Relaxed structures from a DFT study of GaSb (F-43m) with B on 3.12% of the Ga sites (5.5×10²⁰ cm⁻³); periodic array of neutral dopants, at the undoped r2SCAN+rVV10 lattice

They can include metastable forms, forms that only their symmetry keeps from distorting, and reference structures, such as a clean host or a free molecule. Many lattices were held, and may come from another functional.

A doped cell (1 B, 31 Ga and 32 Sb atoms), relaxed in r2SCAN on the undoped crystal's lattice:
64
Lattice="12.2093 0 0 0 12.2093 0 0 0 12.2093" pbc="T T T"
Ga 9.209 2.999 0.004
Ga 6.101 6.106 -0.001
Ga 2.996 9.212 0.005
Sb 1.365 1.369 1.366
Sb 10.84 10.843 1.365
Sb 7.628 1.529 1.526
Sb 4.548 4.55 1.515
Sb 10.679 4.581 1.525
Sb 1.525 7.629 1.526
Sb 7.657 7.66 1.515
Sb 4.578 10.683 1.526
Ga 9.21 0.005 2.995
Ga 12.202 2.999 2.996
Ga 0.003 9.213 2.996
Ga 2.996 12.206 2.996
Ga 6.096 3.054 3.051
Ga 3.051 6.098 3.051
Ga 9.154 6.113 3.05
Ga 6.11 9.158 3.051
Sb 4.549 1.52 4.548
Sb 1.516 4.551 4.549
Sb 10.689 7.66 4.548
Sb 7.657 10.692 4.549
Sb 10.679 1.529 4.577
Sb 7.629 4.58 4.577
Sb 4.577 7.632 4.576
Sb 1.525 10.683 4.577
Ga 6.102 0.001 6.102
Ga 12.207 0.001 6.103
Ga 3.05 3.054 6.097
Ga 9.155 3.054 6.109
Ga 6.102 6.106 6.102
Ga 12.208 6.107 6.102
Ga 3.051 9.158 6.109
Ga 9.155 9.158 6.097
Sb 1.525 1.529 7.628
Sb 4.578 4.58 7.629
Sb 7.629 7.631 7.629
Sb 10.679 10.684 7.628
Sb 7.656 1.518 7.655
Sb 10.691 4.552 7.655
Sb 1.516 7.66 7.657
Sb 4.548 10.694 7.657
Ga 2.996 0.007 9.211
Ga 0.002 2.998 9.21
Ga 6.11 3.054 9.154
Ga 3.051 6.113 9.155
Ga 9.155 6.098 9.155
Ga 6.096 9.158 9.154
Ga 12.201 9.213 9.21
Ga 9.21 12.207 9.21
Sb 4.578 1.53 10.681
Sb 1.525 4.581 10.679
Sb 7.656 4.553 10.691
Sb 10.678 7.631 10.681
Sb 4.548 7.661 10.69
Sb 7.628 10.683 10.679
Sb 10.84 1.368 10.841
Sb 1.366 10.842 10.84
B 0 0 12.207
Ga 6.103 0.001 12.207
Ga 2.994 2.998 12.202
Ga 12.207 6.106 12.207
Ga 9.209 9.214 12.203
